First-principles data

We ran MACE-MPA-0 (machine-learned potential) on NbTi2W3N6 (space group P3m1, #156) (at 7.5 GPa) and found that its volume is 10 Å3/atom. We ran non-SCC DFTB (tight binding) on SiO2 (space group C2) (+1.5% biaxial strain in the (001) plane, other dimensions held) and found that its strain energy Es is 3.421 meV per atom and its mean in-plane stress σ∥ (positive = tensile) is 2.231 GPa. When IrCo2NiAl4 (space group Pmmm, #47) (-2.25% biaxial strain in the (001) plane, other dimensions held) is calculated with PBEsol, the density of states N(E) averaged over approximately EF ± 0.2 eV is 0.469 states/eV per atom, the maximum atom-resolved spin moment is 0.043 μB, the strain energy Es is 17.57 meV per atom and the mean in-plane stress σ∥ (positive = tensile) is -10.57 GPa. We ran PBE on ordered Ba0.5Sr0.5TiO3 (space group P4/mmm, #123) (+1% uniaxial strain along [001]) and found that its average Poisson strain is -0.247 %. When La2Co2AlAs (space group P4mm, #99) (+1.5% biaxial strain in the (001) plane) is calculated with LAK, the magnetization M is 0.3 Bohr magnetons per atom. We ran PBE on LaYH6O6 (space group P-6, #174) (+2.4% biaxial strain in the (0001) plane, other dimensions held) and found that its harmonic mean of the directional hole effective masses is 1.070 m0. We ran r2SCAN on ordered GaP0.2As0.8 (space group Cm, #8) and found that its me* is 0.07 m0. In experiments on unstrained HfO2 (phase not stated), the smallest direct gap is 5.9 eV. When t-hafnium(IV) oxide (+1.5% biaxial strain in the (001) plane) is calculated with HSE06@PBE, the calculated lowest direct bandgap is 6.393 eV. When nickel thioindate thiospinel is calculated with PBEsol, the compression modulus is 68 GPa. We ran PBE on MgZrOs2C4 (space group P4mm) (+1% biaxial strain in the (110) plane) and found that its volume is 12 Å3/atom. When Cd2Ge2N3Cl3 (space group R3) is calculated with SevenNet-0 (machine-learned potential), the C44 is 7.32 GPa and the ν (Hill average) is 0.353. When Au2CuIn (space group P3m1, #156) is calculated with PET-MAD-S 1.6 (machine-learned potential), the E_form is 0.1 eV/atom. When GeSi2C2 (space group R3m, #160) is calculated with vdW-DF, the density of states N(E) averaged over approximately EF ± 0.2 eV is 0.257 states/eV per atom. We ran PBE+U on NaCuMnF6 (space group P4_2nm, #102) and found that its volume is 13 Å3/atom. We ran PBE on MnAu2 (space group I4/mmm) (at 15 GPa) and found that its calculated bandgap energy is 0.0 eV. When Ga3PAs2 (space group P3m1) (+1.5% biaxial strain in the (0001) plane) is calculated with HSE06@PBE (remark: doubtful: the k-mesh, or the interpolation on it, may be too coarse), the calculated lowest direct bandgap is 1.030 eV. When TaNb3As2Sb2 (space group Cm) is calculated with PBEsol, the E_form is -0.4 eV/atom. When ordered Sn0.5Ge0.5Si2N4 (space group Pm, #6) (+0.5% biaxial strain in the (001) plane) is calculated with GFN1-xTB (tight binding), the volume is 12 Å3/atom. We ran r2SCAN on Bi2RuVO6 (space group P4/mmm, #123) (remark: doubtful) and found that its magnetization M is 0.1 Bohr magnetons per atom. We ran PBE on InGaAlN3 (space group Cm) (remark: doubtful) and found that its harmonic mean of the directional hole effective masses is 0.400 m0. We ran SevenNet-0 (machine-learned potential) on La3Ti2AlO9 (space group P-3m1, #164) (+4.5% shear strain between [0001] and [11-20]) and found that its strain energy Es is -0.384 meV per atom and its τ_shear is 2.428 GPa. We ran PBE on Pb3HfNb2O9 (space group Cmmm, #65) (+2.4% biaxial strain in the (001) plane) (remark: doubtful) and found that its strain energy Es is 15.65 meV per atom. In the lab, unstrained SnS (Pnma) shows a volume of 24.19 Å³/atom (diffraction). We ran SevenNet-l3i5 (machine-learned potential) on stannous sulfide (space group Pnma, #62) (-1% uniaxial strain along [001]) and found that its volume is 25 Å3/atom. When HfSnS3Se (space group P3m1, #156) is calculated with rev-vdW-DF2, the volume is 23 Å3/atom. When a sheet of AsP is calculated with HSE06@PBE, the electron affinity χ is 3.6 eV. When a sheet of ZrSeTe is calculated with HSE06 (remark: doubtful: this k-mesh is coarse for a metal), the electron affinity χ is 4.7 eV. When an atomically thin sheet of diantimony trisulfide is calculated with HSE06@PBE, the E_vac − E_VBM is 5.7 eV. When half-Heusler ScNiBi is calculated with PBE, the calculated bandgap energy is 0.2 eV. We ran PET-OMat-S (machine-learned potential) on HfZrN (space group Pm, #6) (+0.75% biaxial strain in the (001) plane) and found that its strain energy Es is 1.622 meV per atom and its mean in-plane stress σ∥ (positive = tensile) is 2.193 GPa. We ran PET-MAD-S 1.6 (machine-learned potential) on α-titanium (space group P6_3/mmc, #194) (-0.8% biaxial strain in the (10-10) plane) and found that its strain energy Es is 0.743 meV per atom and its mean in-plane stress σ∥ (positive = tensile) is -0.841 GPa. We ran PBE+D3(BJ) on GaBNAs (space group P-6m2, #187) and found that its E_form is 0.2 eV/atom. When In0.75Ga0.25P (P63mc) is measured, the band gap is 1.6 eV (nanostructure, 10 K, photoluminescence assigned to band-to-band emission). We ran HSE06@PBE on ordered In0.75Ga0.25P (space group P-43m, #215) (-2% biaxial strain in the (001) plane) and found that its calculated lowest direct bandgap is 1.603 eV.